Calculations on Al on the B site (Al_B) in LiB₂C₄ [Cmmm] (1 in 8) with GGA-PBE yield a substitution energy of 1.94 eV. Measurements on bulk CdF2 (Fm-3m) find a smallest direct gap of 8.4 eV. Calculations on the (110) surface of fluorite CdF2 [Fm-3m] (9.7 Å film) with HSE06@PBE yield a calculated smallest direct gap of 4.977 eV.